LDA gives In2PAs (space group P-4m2) a lattice constant a of 4.190 Å, a lattice constant c of 11.82 Å, a density of 5.369 g/cm³, a mean distance to the nearest neighbour of 2.557 Å, a shortest distance from As to its first shell of neighbours of 2.593 Å and a longest distance from As to its first shell of neighbours of 2.593 Å.
LDA predicts that PbCdSe2 (space group R3m) has an energy of formation of -0.41 eV per atom.
LDA gives MgAl2ZrO6 (space group R32) a calculated band gap of 3.81 eV.
GGA-PBEsol predicts that HfZrSe4 (space group P-4m2) has an energy of formation of -1.07 eV per atom.
GW (G₀W₀@PBE) predicts that GaPO4 (gallium phosphate) (space group I-4) (at the lattice parameters of AlPO4) has a calculated smallest direct gap of 7.869 eV. Measurements on unstrained GaPO4 (P3121) find a band gap of 7.1 eV.
GGA-PBE predicts that TiMoCr2 (space group Fm-3m) has an energy of formation of -0.01 eV per atom.
GGA-PBE gives ScBN2 (space group R3m) (remark: doubtful: the cell is unstable against strain in DFT) an elastic constant C11 of -113.9 GPa, an elastic constant C12 of 424.6 GPa, an elastic constant C13 of 118.8 GPa, an elastic constant C33 of 493.7 GPa and an elastic constant C44 of -212.7 GPa.
CHGNet 0.3.0 (machine-learned potential) gives BaK2Si4 (space group Ima2) (+1.6% [010] uniaxial strain) an energy relative to the unstrained cell of 0.226 meV/atom and a uniaxial stress, positive in tension of 0.148 GPa.
MACE-MPA-0 (machine-learned potential) gives NiTi3Si4 (space group Pm) an energy of formation of -0.58 eV per atom.
GGA-PBE predicts that Si2CSn (space group Pmm2) has a lattice constant a of 3.248 Å, a lattice constant b of 3.952 Å, a lattice constant c of 5.522 Å, a density of 4.379 g/cm³, a mean distance to the nearest neighbour of 2.114 Å and a shortest distance from C to its first shell of neighbours of 1.916 Å.
HSE06@PBE gives an ultrathin sheet of InSbSeTe2 (biaxial strain ε∥ = +3%) (remark: doubtful) an ionization potential of 5.81 eV.
optB88-vdW gives ScTaO4 (scandium tantalate) (space group P21/c) (biaxially strained by -2.4% in the (001) plane) (remark: doubtful) a hole mass (harmonic mean over directions) of 2.708 m_e.
LDA predicts that cubic barium zirconate (+0.8% [111] uniaxial strain) has a lattice constant a of 4.166 Å, a density of 6.353 g/cm³, a mean distance to the nearest neighbour of 2.253 Å, a shortest distance from Ba to its first shell of neighbours of 2.936 Å, a longest distance from Ba to its first shell of neighbours of 2.956 Å and a mean transverse strain of -0.224 %. In experiments on unstrained BaZrO3 (Pm-3m), a = 4.193 Å (polycrystal, X-ray diffraction). In experiments on unstrained BaZrO3 (cubic perovskite, Pm-3m), the density is 6.23 g/cm³ (theoretical density).
r²SCAN gives ZnGeAs2 (zinc germanium arsenide) (space group P-4m2) a density of 5.297 g/cm³, a mean distance to the nearest neighbour of 2.436 Å, a lattice constant a of 3.985 Å, a lattice constant c of 5.682 Å and a shortest distance from Zn to another atom of 2.425 Å. In the lab, ZnGeAs2 (chalcopyrite, I-42d) shows a density of 5.32 g/cm³.
PW91 gives VCr3B3C (space group Amm2) (+1.6% biaxial strain in the (001) plane, other dimensions held) a density of states within about 0.2 eV of the Fermi level of 0.691 states/eV per atom.
PET-OMat-S+D3(BJ) (machine-learned potential) gives WMo3S8 (space group Pmm2) a volume of 17.5 Å³ per atom.
vdW-DF-cx predicts that Cd2Na (space group Fd-3m) has a volume of 23.2 Å³ per atom.
SevenNet-l3i5+D3(BJ) (machine-learned potential) gives AlInO3 (space group Cm) a volume of 11.2 Å³ per atom.
GGA-PBEsol predicts that CdMnTe2 (space group Pmn21) (remark: not the ground state) has a volume of 32.3 Å³ per atom.
PBE+D3 gives SnGe9 (space group Imm2) (at 6 GPa) a calculated band gap of 0.00 eV. In experiments on Ge0.9Sn0.1 (alloy, Fd-3m), the smallest direct gap is 0.53 eV (film, 59 nm, 82 K, photovoltage spectroscopy).
SevenNet-l3i5 (machine-learned potential) predicts that CuMg3S4 (space group P-6m2) (remark: without LO-TO splitting) has a top optical phonon of 339 cm⁻¹.
GGA-PBE predicts that Ru2GeSi (space group P21) (+0.8% [010] uniaxial strain) has a volume of 14.0 Å³ per atom.
GGA-PBEsol gives Ba2AlTaO6 (space group P4/mmm) an energy of formation of -3.18 eV per atom.
GGA-PBE predicts that LiBiO3 (space group R-3) has a volume of 13.0 Å³ per atom.